Simulation summary

With DFT-PBE, we obtain for Hg5Se2Te3 (Cm, no. 8) an a-axis length of 7.961 Å, a unit-cell edge length b of 4.595 Å and a c of 18.95 Å.
Calculations on the Ba(Sr) defect in strontium copper oxide SrCu2O2 (Fddd, no. 70) (1/6 substitution) with DFT-PBE yield an a-axis length of 7.923 Å, a unit-cell edge length b of 7.913 Å, a c of 9.890 Å, a ⟨dNN⟩ (dopant site, 6-fold coordination) of 2.813 Å and a per-atom volume change ΔV/V0 of 1.942 %.
Calculations on the Si(Al) defect (next to 8 Al and 4 Mg) in Mg-Al compound MgAl3 (Cmmm, no. 65) (1/24 substitution) with DFT-PBEsol yield an a-axis length of 5.841 Å, a unit-cell edge length b of 8.158 Å, a c of 2.920 Å, a ⟨dNN⟩ (dopant site, 12-fold coordination) of 2.894 Å and a per-atom volume change ΔV/V0 of -0.657 %.
Calculations on Sb substituting for Si (site 2 of 2) in SnSi3O8 (Cmmm) (1 in 6) with DFT-PBEsol yield an a-axis length of 6.239 Å, a unit-cell edge length b of 6.445 Å, a c of 5.792 Å, a ⟨dNN⟩ (dopant site, 6-fold coordination) of 2.070 Å and a per-atom volume change ΔV/V0 of 9.270 %.
With DFT-PBE, we obtain for molybdenum monocarbide (P6_3/mmc, no. 194) an a-axis length of 2.911 Å, a c of 5.707 Å, a mass density of 8.559 g/cc, a mean nearest-neighbor separation of 2.205 Å and a shortest interatomic distance of 2.205 Å. When MoC (phase not stated) is measured, the density is 8.88 g/cm³ (X-ray).
Calculations on titanium monosilicide (P6_3/mmc, no. 194) with DFT-PBEsol yield an a-axis length of 3.427 Å, a c of 6.475 Å, a mass density of 3.829 g/cc, a mean nearest-neighbor separation of 2.557 Å and a shortest interatomic distance of 2.557 Å. In experiments on TiSi (orthorhombic, Pnma), the density is 4.34 g/cm³ (printed as specific gravity).
With PBE+D3(BJ), we obtain for N substituting for S (site 4 of 4) in NbMo3S8 (Imm2) (12.5% N) an a-axis length of 3.168 Å, a unit-cell edge length b of 23.87 Å, a c of 5.493 Å, a ⟨dNN⟩ (dopant site, 3-fold coordination) of 1.999 Å and a per-atom volume change ΔV/V0 of -1.411 %.
Calculations on the B(Si) defect (site 9 of 9) in tin silicide SnSi3 (P1, no. 1) (1/18 substitution) with DFT-PBEsol yield an a-axis length of 3.902 Å, a unit-cell edge length b of 6.945 Å, a c of 10.66 Å, a ⟨dNN⟩ (dopant site, 4-fold coordination) of 2.197 Å and a per-atom volume change ΔV/V0 of -3.580 %.
With DFT-PBE, we obtain for the Sb(Pb) defect (site 2 of 4) in Pb8SeTe7 (C2/m, no. 12) (12.5% Sb-doped) an a-axis length of 29.73 Å, a unit-cell edge length b of 4.594 Å, a c of 8.061 Å, a ⟨dNN⟩ (dopant site, 6-fold coordination) of 3.158 Å and a per-atom volume change ΔV/V0 of -1.028 %.
Calculations on GaAlN2 (P3m1) with DFT-r2SCAN yield an a-axis length of 3.147 Å and a c of 20.36 Å.
With PBE+D3(BJ), we obtain for the Cl(S) defect (site 3 of 3) in Hf2ZrS3Se3 (P3m1, no. 156) (1/12 substitution) an a-axis length of 3.664 Å, a c of 17.77 Å, a ⟨dNN⟩ (dopant site, 3-fold coordination) of 2.668 Å and a per-atom volume change ΔV/V0 of -0.060 %.
With DFT-PBE, we obtain for Mg8S7Se (P3m1, no. 156) an a-axis length of 4.056 Å and a c of 26.40 Å.
Calculations on the I(Te) defect (site 1 of 3) in Mo4S3Se2Te3 (Cm, no. 8) (16.7% I-doped) with PBE+D3(BJ) yield an a-axis length of 26.54 Å, a unit-cell edge length b of 3.310 Å, a c of 5.679 Å, a ⟨dNN⟩ (dopant site, 3-fold coordination) of 2.821 Å and a per-atom volume change ΔV/V0 of 0.134 %.
Calculations on the Pt(Ni) defect (site 2 of 2) in Fe-Ni compound Fe3Ni2 (P4/mmm, no. 123) (25% Pt-doped) with DFT-PBE yield an a-axis length of 2.580 Å, a c of 18.12 Å, a ⟨dNN⟩ (dopant site, 12-fold coordination) of 2.656 Å and a per-atom volume change ΔV/V0 of 5.834 %.
Calculations on the Ta(Au) defect in bcc gold (1/32 substitution) with DFT-PBEsol yield an a-axis length of 3.260 Å, a ⟨dNN⟩ (dopant site, 8-fold coordination) of 2.804 Å and a per-atom volume change ΔV/V0 of -0.155 %.
With DFT-PBEsol, we obtain for Ge2NPO (Cc, no. 9) an a-axis length of 9.521 Å, a unit-cell edge length b of 6.197 Å, a c of 5.621 Å, a mass density of 4.160 g/cc, a mean nearest-neighbor separation of 1.914 Å and a lattice parameter β (conventional cell) of 96.77 °.
With DFT-PBE, we obtain for Si substituting for Al in In3AlO6 (R3) (1 in 4) an a-axis length of 5.400 Å, a c of 14.26 Å, a ⟨dNN⟩ (dopant site, 6-fold coordination) of 1.858 Å and a per-atom volume change ΔV/V0 of 0.303 %.
With DFT-PBE, we obtain for SnGeO4 (P2/c, no. 13) an a-axis length of 4.608 Å, a unit-cell edge length b of 5.593 Å, a c of 5.056 Å, a mass density of 6.514 g/cc, a mean nearest-neighbor separation of 1.934 Å and a lattice parameter β (conventional cell) of 92.53 °.
Calculations on the In(Al) defect in chalcopyrite GaAlP2 (1/8 substitution) with DFT-PBEsol yield an a-axis length of 5.485 Å, a c of 10.94 Å, a ⟨dNN⟩ (dopant site, 4-fold coordination) of 2.502 Å and a per-atom volume change ΔV/V0 of 1.337 %.
Calculations on epsilon-cobalt monosilicide with DFT-r2SCAN yield an a-axis length of 4.384 Å. Experimentally, CoSi (P213) has a = 4.443 Å (FeSi type (B20)).
Calculations on the cobalt zirconium silicide Co2ZrSi2 (I4/mmm, no. 139) with DFT-PBEsol yield an a-axis length of 3.705 Å and a c of 9.584 Å.
With DFT-PBE, we obtain for the hafnium titanium oxide HfTi3O8 (P2/m, no. 10) an a-axis length of 4.684 Å, a unit-cell edge length b of 3.044 Å, a c of 9.376 Å and a lattice parameter β (conventional cell) of 90.15 °.
Calculations on silver (Fm-3m, no. 225) with DFT (LDA) yield an a-axis length of 4.003 Å. Measurements on it find a = 4.086 Å (fcc).
With DFT-PBEsol, we obtain for the Te(Br) defect in Ti2NF2Br (Pmmm, no. 47) (16.7% Te-doped) an a-axis length of 3.115 Å, a unit-cell edge length b of 3.902 Å, a c of 7.019 Å, a ⟨dNN⟩ (dopant site, 4-fold coordination) of 2.695 Å and a per-atom volume change ΔV/V0 of 1.026 %.